Lattice constant c, by material and method

### BaPr2CoS5 (I4/mcm)
| source | value | notes |
|---|---|---|
| expt. | 13.579 Å | diffraction |
| DFT (PBE) | 13.51 Å | calculated |

### boron carbide (B13C2)
| source | value | notes |
|---|---|---|
| expt. | 12.19 Å | rhombohedral, hexagonal axes |
| expt. | 12.164 Å | rhombohedral, 300 K, X-ray diffraction |
| DFT (PBE) | 12.12 Å | calculated |
| r2SCAN meta-GGA | 12.09 Å | calculated |

### Cs2ZrF6 (P-3m1)
| source | value | notes |
|---|---|---|
| expt. | 5.01 Å | diffraction |
| r2SCAN meta-GGA | 4.958 Å | calculated |
| DFT-LDA | 4.767 Å | calculated |
| DFT (PBEsol) | 4.976 Å | calculated |

### tetragonal ZrH2
| source | value | notes |
|---|---|---|
| expt. | 4.463 Å | diffraction |
| expt. | 4.45 Å | tetragonal, 298 K |
| DFT (PBEsol) | 4.332 Å | calculated |
| DFT (PBE) | 4.408 Å | calculated |
| r2SCAN meta-GGA | 4.42 Å | calculated |

### KMoPO5Cl (P4/nmm)
| source | value | notes |
|---|---|---|
| expt. | 7.271 Å | tetragonal, 293 K, single crystal XRD |
| r2SCAN meta-GGA | 7.34 Å | calculated |
| HSE06 hybrid DFT | 7.437 Å | calculated |

### Ba3SrTa2O9 (P-3m1)
| source | value | notes |
|---|---|---|
| expt. | 7.47 Å | powder |
| DFT-LDA | 7.474 Å | calculated |
| HSE06 hybrid DFT | 7.625 Å | calculated |
| DFT (PBEsol) | 7.578 Å | calculated |

### Pb4Ga4GeS12 (P-421c)
| source | value | notes |
|---|---|---|
| expt. | 6.128 Å | - |
| expt. | 6.128 Å | 293 K, diffraction |
| DFT (PBEsol) | 6.023 Å | calculated |
| HSE06 hybrid DFT | 6.26 Å | calculated |
| PBE0 | 6.254 Å | calculated |

### Cu2FeSnS4 (P-42m)
| source | value | notes |
|---|---|---|
| expt. | 5.414 Å | diffraction |
| DFT (PBEsol) | 5.275 Å | calculated |
| r2SCAN meta-GGA | 5.31 Å | calculated |

### Li2BaSiSe4 (I-42m)
| source | value | notes |
|---|---|---|
| expt. | 8.253 Å | tetragonal |
| HSE06 hybrid DFT | 8.387 Å | calculated |

### CeFeSi (P4/nmm)
| source | value | notes |
|---|---|---|
| expt. | 6.752 Å | tetragonal, X-ray diffraction |
| DFT (PBE) | 6.688 Å | calculated |
| DFT (PBEsol) | 6.568 Å | calculated |

### YCrO4 (I41/amd)
| source | value | notes |
|---|---|---|
| expt. | 6.281 Å | zircon, 300 K, powder XRD |
| expt. | 6.251 Å | diffraction |
| HSE06 hybrid DFT | 6.216 Å | calculated |
| PBE0 | 6.216 Å | calculated |
| DFT (PBE) | 6.273 Å | calculated |

### UPt2Si2 (P4/nmm)
| source | value | notes |
|---|---|---|
| expt. | 9.687 Å | - |
| DFT (PBEsol) | 9.77 Å | calculated |

### rosiaite-type NiSb2O6
| source | value | notes |
|---|---|---|
| expt. | 4.533 Å | powder XRD |
| r2SCAN meta-GGA | 4.421 Å | calculated |
| DFT (PBEsol) | 4.376 Å | calculated |

### CeIrSn (P-62m)
| source | value | notes |
|---|---|---|
| expt. | 4.076 Å | - |
| DFT (PBEsol) | 4.034 Å | calculated |

### C14 ZrAl2 (P63/mmc)
| source | value | notes |
|---|---|---|
| expt. | 8.748 Å | Zn2Mg type |
| expt. | 8.75 Å | 295 K, powder X-ray diffraction |
| expt. | 8.736 Å | C14 |
| DFT-LDA | 8.62 Å | calculated |
| DFT (PBE) | 8.768 Å | calculated |
| r2SCAN meta-GGA | 8.738 Å | calculated |

### β-HCoO2
| source | value | notes |
|---|---|---|
| expt. | 13.13 Å | heterogenite |
| expt. | 13.15 Å | trigonal |
| expt. | 13.158 Å | NaHF2 type, X-ray powder diffraction |
| expt. | 13.18 Å | 3-layer polytype, powder XRD |
| r2SCAN meta-GGA | 12.92 Å | calculated |